Computed values

Formula & Symmetry & System & Functional & Remark & Result & experiment \\
\hline
SnCaO$_{3}$ & P4/mbm & on the lattice of CaZrO3 & DFT-LDA & - & mean electron mass 0.29 m_e & - \\
ordered Hf$_{2.5}$Zr$_{0.5}$Se$_{4}$ & P1 & +0.5% uniaxial strain along [001] & PET-MAD-S 1.6 (machine-learned potential) & - & volume 22.1 Å³/atom & - \\
WNb$_{3}$S$_{6}$ & R3 & - & GGA-PBEsol & - & volume 17.2 Å³/atom & - \\
HgCoCd$_{2}$Te$_{4}$ & Pmm2 & - & r²SCAN & - & volume 32.9 Å³/atom & - \\
AlMnSi & P4/nmm & - & GGA-PBEsol & - & net moment 0.54 μB/atom & - \\
Ga$_{4}$MnNi$_{3}$La$_{2}$ & P-4m2 & - & HSE & - & net moment 0.40 μB/atom & - \\
Fe$_{3}$Ta$_{2}$Hf & P4/mmm & - & mBEEF & - & density of states within about 0.2 eV of the Fermi level 0.609 states/eV per atom; spin polarisation near the Fermi level 58.07 %; largest spin moment on one atom 1.437 μB & - \\
Ta$_{7}$Ti & P4/mmm & -1% uniaxial strain along [001] & r²SCAN & - & volume 17.9 Å³/atom & - \\
ordered Ga$_{0.625}$Al$_{0.375}$As & R3m & - & GGA-PBEsol & - & calculated smallest direct gap 0.703 eV & - \\
GaCd$_{5}$Mn$_{2}$ & Pbam & - & GGA-PBEsol & - & energy of formation 0.17 eV/atom & - \\
CaPd6Bi & Cmmm & Cmmm order & SevenNet-l3i5 (machine-learned potential) & - & volume 17.7 Å³/atom & - \\
Ni$_{2}$B & I4/mcm & -0.5% uniaxial strain along [001] & PET-OMAD-S (machine-learned potential) & - & energy relative to the unstrained cell 0.186 meV/atom; uniaxial stress, positive in tension -1.395 GPa & - \\
pyrochlore V$_{2}$Lu$_{2}$O$_{7}$ & Fd-3m & - & r²SCAN & - & density of states within about 0.4 eV of the Fermi level 0.226 states/eV per atom; spin polarisation near the Fermi level 99.98 %; largest spin moment on one atom 1.012 μB & ordered moment 0.95 μB (powder, for V, 5 K, SQUID saturation moment per V) \\
Ga$_{2}$CuTe$_{4}$ & I-42m & started as Fmm2 & r²SCAN+SOC & - & density of states within about 0.2 eV of the Fermi level 0.463 states/eV per atom & - \\
Ta2MnRu & P4/mmm & - & PET-OMat-S (machine-learned potential) & - & elastic constant C44 77.33 GPa; Poisson's ratio (Hill average) 0.358; longitudinal speed of sound in a polycrystal 4.927 km/s; transverse speed of sound in a polycrystal 2.316 km/s; elastic Debye temperature 313.7 K & - \\
CrNb$_{2}$Ta$_{3}$C$_{6}$ & P3m1 & -3% uniaxial strain along [1-100] & PET-OMat-S (machine-learned potential) & - & energy relative to the unstrained cell 12.20 meV/atom; uniaxial stress, positive in tension -12.11 GPa & - \\
PbHgSrBa & F-43m & - & PET-OMAD-S (machine-learned potential) & - & longitudinal speed of sound in a polycrystal 2.601 km/s; transverse speed of sound in a polycrystal 1.520 km/s; elastic Debye temperature 154.7 K & - \\
AlWSe$_{4}$ & Pmmm & - & GGA-PBEsol & - & density of states within about 0.4 eV of the Fermi level 0.550 states/eV per atom & - \\
SO$_{3}$ & P6$_{3}$22 & - & HSE & - & calculated smallest direct gap 0.903 eV & - \\
In$_{2}$MgSe$_{2}$Te$_{2}$ & C2 & - & GGA-PBEsol & doubtful & static permittivity 11.4 & - \\
GaNi$_{8}$Ca$_{3}$ & R3m & at 5 GPa & r²SCAN & - & density of states within about 0.4 eV of the Fermi level 0.714 states/eV per atom & - \\
SnGd$_{3}$C & Pm-3m & on the lattice of Gd3SnO & optPBE-vdW & - & net moment 4.27 μB/atom & - \\
Na9NTe3 & Pm-3m & - & r²SCAN & - & calculated band gap 1.16 eV & - \\
CsIO3 & R3m & - & PBEsol+D3(BJ) & - & volume 18.5 Å³/atom & volume 20.37 Å³/atom (296 K, diffraction) \\